Task: estimate the LDA result for a two-dimensional crystal of BiSbSe3 (remark: doubtful: it includes the strain energy of another functional's geometry).
Answer: E_form -0.2 eV/atom

Task: estimate the LAK result for antiperovskite CdCNi3 in No. 221 (remark: doubtful: it includes the strain energy of another functional's geometry).
Answer: E_form 0.1 eV/atom

Q: What does TPSS give for CdMg3S4 in Cm?
A: The E_form is -1.3 eV/atom.

Task: estimate the MACE-MPA-0 (machine-learned potential) result for Fe2TeSeS2 in Pm (2 + 2 superlattice).
Answer: E_form -0.3 eV/atom

Task: estimate the r2SCAN result for Ta2MoWCN in No. 10 (2 + 2 superlattice).
Answer: E_form -0.5 eV/atom

Q: What does PBEsol+D3 give for a two-dimensional crystal of BiSbSeTe2 (remark: doubtful: it includes the strain energy of another functional's geometry)?
A: The E_form is -0.1 eV/atom.

Task: estimate the r²SCAN+rVV10 result for a sheet of GeBiSbTe4 (remark: doubtful: it includes the strain energy of another functional's geometry).
Answer: E_form -0.1 eV/atom

Q: What does MACE-MPA-0 (machine-learned potential) give for Ga3AlN2P2 in No. 8?
A: The E_form is -0.4 eV/atom.

Experimentally, HCdOCl (P63mc) has a formation enthalpy of -498 kJ/mol (powder, 298 K, observed value from the National Bureau of Standards thermochemical tables).
Task: estimate the SevenNet-0 (machine-learned potential) result for HCdOCl in No. 186.
Answer: E_form -1.2 eV/atom

Q: What does revTPSS give for Mn2Ni2SeSTe2 in No. 156 (2 + 2 superlattice) (remark: doubtful: it includes the strain energy of another functional's geometry)?
A: The E_form is -0.2 eV/atom.

Task: estimate the PET-OMAD-S (machine-learned potential) result for a two-dimensional crystal of MoSe2 (remark: doubtful: it includes the strain energy of another functional's geometry).
Answer: E_form -0.7 eV/atom

Task: estimate the PBE result for PbSiGe2 in No. 156 (remark: doubtful: it includes the strain energy of another functional's geometry).
Answer: E_form 0.3 eV/atom

Task: estimate the r²SCAN+rVV10 result for ZrSnS4 in No. 12 (remark: doubtful: it includes the strain energy of another functional's geometry).
Answer: E_form -1.2 eV/atom

Task: estimate the PET-OMat-S (machine-learned potential) result for Hg4S3Se in No. 38.
Answer: E_form -0.1 eV/atom

Q: What does PET-MAD-S 1.6 (machine-learned potential) give for Cd2SSe in No. 156?
A: The E_form is -0.8 eV/atom.

Task: estimate the SevenNet-0 (machine-learned potential) result for InGaAl2O6 in No. 6 (2 + 2 superlattice).
Answer: E_form -2.3 eV/atom